CrFeCoZn [F-43m], (110) surface, 6.1 Å film by LDA => electronic DOS in a window of about ±0.2 eV centered on the Fermi energy 1.174 states/eV per atom, spin polarisation near the Fermi level -3.16 %, max. atomic spin moment m$_{s}$ 3.368 μ_B
Co [Fm$\bar{3}$m] by r²SCAN => electronic DOS in a window of about ±0.4 eV centered on the Fermi energy 0.704 states/eV per atom, spin polarisation near the Fermi level -66.33 %, modulus of rigidity (Hill average) 108.8 GPa, Hill Young's modulus E$_{H}$ 279.4 GPa, stiffness matrix element C11 288.8 GPa, stiffness matrix element C12 179.1 GPa; vs experiment: Young's modulus = 199.7 GPa (β (fcc), 298 K), C11 = 225 GPa (298 K), C12 = 160 GPa (298 K); Co (P63/mmc): shear modulus = 79.3 GPa
MoN [P6$_{3}$/mmc], V$_\text{N}^{0}$ center, 32-atom simulation cell by TPSS => electronic DOS in a window of about ±0.4 eV centered on the Fermi energy 0.398 states/eV per atom
SnHfSr$_{2}$O$_{6}$ [I4/m] by MACE-MPA-0+D3(BJ) (machine-learned potential) => lowest q = 0 optical phonon frequency ν$_{opt}$ (minus sign if imaginary) -74.26 cm⁻¹
SnMn$_{3}$ [P6$_{3}$/mmc], (0001) surface plane, film thickness 4.2 Å by LDA (remark: doubtful: it includes the strain energy of another functional's geometry) => surface energy per unit area 1.8 J m-2
NiB [Cmcm], Cu$_\text{Ni}$ center, with 25% copper by r2SCAN+rVV10 => electronic DOS in a window of about ±0.4 eV centered on the Fermi energy 0.336 states/eV per atom
cubic BP, V$_\text{B}^{0}$ center, boron-rich, 54 atoms/cell by PBE (remark: doubtful) => defect formation energy 3.6 eV
diamond cubic Si [Fd-3m], (001) surface, 16.3 Å film, hydrogen-capped by PBE => EA 3.9 eV
Ca$_{2}$Si$_{3}$C [R32] by r²SCAN => electronic DOS in a window of about ±0.4 eV centered on the Fermi energy 0.247 states/eV per atom
Al$_{3}$Ga$_{4}$As$_{7}$ [R3m], Sn$_\text{Al}$ center (site 2 of 3), 1/9 substitution by r²SCAN => calculated largest eigenvalue gap in the neighborhood of the Fermi level 1.116 eV, calculated energy gap between occupied and unoccupied states 0.000 eV
Pb$_{3}$SSe$_{2}$ [Immm], (010) surface plane, film thickness 9.1 Å by r²SCAN => surface energy per unit area 0.3 J m-2
ordered Sr$_{0.5}$Ca$_{0.5}$TiO$_{3}$ [I$\bar{4}$2m], (100) surface plane, film thickness 10.8 Å by PBE => calculated direct gap E$_{g}$,dir 2.625 eV
Janus PtSSe [P3m1] by r²SCAN (remark: doubtful: it includes the strain energy of another functional's geometry) => enthalpy of formation -0.4 eV per atom
Pb3S2Se [Immm] by PBEsol => average volume per atom 27 Å³ per atom
willemite-II Si$_{3}$N$_{4}$ [I$\bar{4}$3d] by r²SCAN => calculated largest eigenvalue gap in the neighborhood of the Fermi level 4.741 eV, calculated energy gap between occupied and unoccupied states 4.741 eV; vs experiment: Si3N4 (amorphous): band gap = 5.0 eV (approximate value)
Sn$_{3}$PbO$_{4}$ [Amm2] by LAK => calculated energy band gap 0.5 eV
2H-GaS, freestanding sheet, 4 ML by HSE06@PBE => calculated energy band gap 2.4 eV; vs experiment: GaS (2H hexagonal, P63/mmc): band gap = 2.7 eV (few layers, 5 layers, spectroscopic imaging ellipsometry)
AgLi$_{4}$Cl$_{5}$ [I4/mmm], (100) surface plane, film thickness 5.6 Å by PBEsol => EA 2.8 eV
antifluorite K$_{2}$O, N$_\text{O}$ center, 1/8 substitution by PBE0 => calculated energy gap between occupied and unoccupied states 2.384 eV, M$_{tot}$ per cell 1 μ_B, max. atomic spin moment m$_{s}$ 0.587 μ_B
SnMgN$_{2}$ [P3m1], V$_\text{Mg}^{0}$ center, 36-atom supercell at -2% (0001) epitaxial strain by r2SCAN+rVV10 => calculated energy gap between occupied and unoccupied states 0.000 eV
ordered WS$_{0.5}$Se$_{1.5}$ [P2/m], freestanding sheet, number of layers: 1 by HSE06@PBE (remark: doubtful) => VBM depth below vacuum 5.2 eV
InAg, (100) slab, ~7 Å thick, indexed on the ordered crystal's axes by PW91 => calculated energy band gap 0.0 eV
InGa2As3 [Cm], neutral Ga-on-In antisite, 30-atom cell by LDA => average outward displacement of the defect's nearest neighbors -0.134 Å, max. displacement of host atoms 0.138 Å
MnTiBa$_{2}$Sb$_{4}$ [I$\bar{4}$m2], (100) surface plane, film thickness 11.1 Å by PBEsol (remark: doubtful: it includes the strain energy of another functional's geometry) => surface energy per unit area 0.9 J m-2
Cs3HF2 [Immm], (001) surface, 6.4 Å film by r²SCAN => VBM depth below vacuum 3.7 eV
AuAsP$_{2}$Se$_{7}$ [C2], freestanding sheet, 2 ML by PBE+D3(BJ) => mean nearest-neighbour (NN) spacing 2.251 Å, z$_{max}$ − z$_{min}$ of the atomic positions 9.565 Å, mean interlayer d-spacing 5.862 Å
wolframite-type MnMoO4 [P2/c], (001) surface, 7.5 Å film by PBE (remark: not the ground state) => surface energy per unit area 0.8 J m-2
hexagonal La$_{2}$O$_{3}$ [P$\bar{3}$m1] by HSE06 => calculated largest eigenvalue gap in the neighborhood of the Fermi level 5.270 eV, calculated energy gap between occupied and unoccupied states 5.270 eV; vs experiment: band gap = 5.5 eV (optical edge)
Au [Im-3m], (111) surface, 3.7 Å film by PBEsol => surface energy per unit area 1.3 J m-2; vs experiment: Au (fcc, Fm-3m): mean surface energy = 1.4 J/m²
SnGe$_{2}$Si$_{9}$ [P31m] by PBEsol => ρ 3.337 g/cm^3, mean nearest-neighbour (NN) spacing 2.384 Å, cell length a 6.777 Å, c-axis lattice parameter 6.466 Å, mean Sn–neighbor distance (4 nearest neighbors) 2.556 Å, mean Ge–neighbor distance (4 nearest neighbors) 2.378 Å
NbTa$_{5}$N$_{6}$ [P$\bar{6}$2m], (10$\bar{1}$0) surface plane, film thickness 9.0 Å by PET-OMat-S (machine-learned potential) => surface energy per unit area 2.8 J m-2
Hf2Zr2NbN5 [R3m], O substituting for N (next to 3 Hf and 3 Nb), 1 in 20 by r2SCAN+D3(BJ) => electronic DOS in a window of about ±0.4 eV centered on the Fermi energy 0.298 states/eV per atom